At the r2SCAN+D3(BJ) level, Se8Sn3Ti [C2/m] (-1% biaxial strain in the (100) plane) shows a strain energy per atom of 1.942 meV/atom and a half-trace of the in-plane stress tensor (compression negative) of -1.178 GPa.
At the MACE-MPA-0 (machine-learned potential) level, Cd2Hg2O3S [P4/mmm] shows a frequency of the lowest Γ-point optical mode (negative values denote imaginary frequencies) of -70.18 1/cm.
According to r2SCAN meta-GGA, ordered Si0.5Ge0.5 [R3m] (+1% biaxial strain in the (11-20) plane) has an electron effective mass of 0.28 mₑ.
At the DFT (PBE) level, GaPbTi6 [Pm-3] shows a net spin moment of 0.07 Bohr magnetons per atom.
According to LAK, ClOV [Pmmn] has a maximum site-projected spin moment of 1.865 μB. When it is measured, the ordered moment is 1.3 μB (for V, roughly, at 2 K, by neutron diffraction, on a powder).
According to DFT (PBE), ordered ZnIn0.5Ga1.5O4 [R-3m] (remark: doubtful) has a hole effective mass (harmonic mean over directions) of 2.693 mₑ.
At the MACE-MPA-0 (machine-learned potential) level, ordered SrZr0.5Ti0.5O3 [Amm2] (started as Cm) shows a mean atomic volume of 13.8 Å3/atom.
According to PBE+U, Na2NiO7Re2 [Cmcm] has an a of 19.33 Å, a lattice parameter b of 5.620 Å and a length of lattice vector c of 5.600 Å.
At the revTPSS level, AlSb [F-43m] (at 1.5 GPa) shows a mean atomic volume of 28.7 Å3/atom. In the lab, AlSb (F-43m) at ambient pressure shows a volume of 28.86 Å³/atom (diffraction).
According to LAK, AlAs4BGa2 [Cm] has a calculated smallest valence-to-conduction band gap at the same k-point of 1.178 eV.
According to SevenNet-0 (machine-learned potential), O6SnSr2Ta [P4/mmm] has a shear modulus (VRH average) of 70.55 GPa, an E_VRH of 179.7 GPa, a C11 of 284.3 GPa, a C12 of 58.70 GPa, a C13 of 61.82 GPa and a C33 of 256.8 GPa.
At the GLLB-SC level, AlN [Fm-3m] (+1.6% biaxial strain in the (111) plane, other dimensions held) shows a calculated smallest valence-to-conduction band gap at the same k-point of 7.325 eV. Measurements on AlN (F-43m) find a smallest direct gap of 5.93 eV (film, spectroscopic ellipsometry).
At the vdW-DF level, AlO3Sc [R32] (+2% uniaxial strain along [0001], other dimensions held) shows an electron effective mass of 1.97 mₑ.
At the r2SCAN meta-GGA level, Ba3MnO9Rh2 [P63/mmc] shows a maximum site-projected spin moment of 3.940 μB.
According to DFT-LDA, ordered AlP0.5Sb0.5 [R3m] (-1.5% biaxial strain in the (10-10) plane) has a frequency of the lowest Γ-point optical mode (negative values denote imaginary frequencies) of 64.38 1/cm.
According to DFT-LDA, BeCdO8V4 [F-43m] has a net spin moment of 0.14 Bohr magnetons per atom.